First-principles data

formula & space group & system & theory & remark & result & measured \\
\hline
Pb2TiSnO6 & P4/mmm & - & rSCAN & - & calculated minimum direct band gap 2.147 eV & - \\
Mg2CdZnO4 & R3m & - & PBE & - & calculated bandgap energy 1.35 eV & - \\
hexagonal Hf-V-Al compound HfV6Al6 & P6/mmm & - & PBE & - & E_f -0.15 eV atom⁻¹ & - \\
wurtzite BeTe & - & - & PBEsol+D3 & - & volume per atom 21.5 Å^3/atom & - \\
trigonal vanadium tungsten chromium nitride (VWCrN3) & P3m1 & using the TaWCrN3 cell parameters & LDA & doubtful: the result may owe much to the strain of another method's geometry & magnetization M 0.29 μ_B/atom & - \\
tetragonal barium titanium tin oxide (Ba3Ti2SnO9) & P4/mmm & ε_biax = +2.4% in the (100) plane & PBE & - & unit-cell edge length c 12.49 Å; mass per unit volume 6.101 g cm⁻³; nearest-neighbor distance averaged over all atoms 2.196 Å; shortest bond length from Ba to its first coordination sphere 2.851 Å; maximum first-shell Ba–neighbour separation r_max 3.023 Å; strain perpendicular to the (100) plane -1.528 % & - \\
CoAgCu2 & C2/m & +1% biaxial strain in the (001) plane & MACE-MPA-0 (machine-learned potential) & - & ΔE vs. the undeformed cell 1.377 meV atom⁻¹; mean in-plane stress (negative in compression) 1.618 GPa & - \\
orthorhombic SbBN2 & Pmma & using the AlBN2 cell parameters & rev-vdW-DF2 & - & near-Fermi-level density of states (DOS, window half-width ≈ 0.2 eV) 0.259 states/eV per atom & - \\
monoclinic InTaN2O & C2/m & - & PBEsol & - & harmonic mean of the directional hole effective masses 0.382 m_e & - \\
PdNiSn2 & Pmc21 & +3% uniaxial strain along [010], other dimensions held & PBEsol & - & near-Fermi-level density of states (DOS, window half-width ≈ 0.2 eV) 0.300 states/eV per atom; tension-positive uniaxial stress 3.373 GPa & - \\
SnSi5C4Ge2 & R3 & - & LDA & - & harmonic mean of the directional hole effective masses 0.410 m_e & - \\
CoAu2CdZn4 & R-3m & - & PET-OMat-S (machine-learned potential) & - & E_f -0.06 eV atom⁻¹ & - \\
tetragonal cesium copper tin nitride (CsCuSnN2) & P-4m2 & - & PBEsol & - & mass per unit volume 5.823 g cm⁻³; nearest-neighbor distance averaged over all atoms 2.345 Å; lattice constant a 3.761 Å; unit-cell edge length c 6.917 Å; average nearest-neighbor distance at the 4-coordinate Sn site 2.177 Å & - \\
alpha-CuAlCl4 & - & +4.5% [001]/[110] shear strain & PBEsol+D3(BJ) & - & calculated bandgap energy 2.59 eV & unstrained CuAlCl4 (P-42c): optical gap = 4.3 eV (powder, diffuse reflectance edge) \\
trigonal Sn3Se2Te & P-3m1 & - & PBE & - & volume per atom 29.3 Å^3/atom & - \\
tetragonal potassium tantalum bismuth oxide (K2TaBiO6) & P4/mmm & - & MACE-MPA-0 (machine-learned potential) & - & E_f -2.00 eV atom⁻¹ & - \\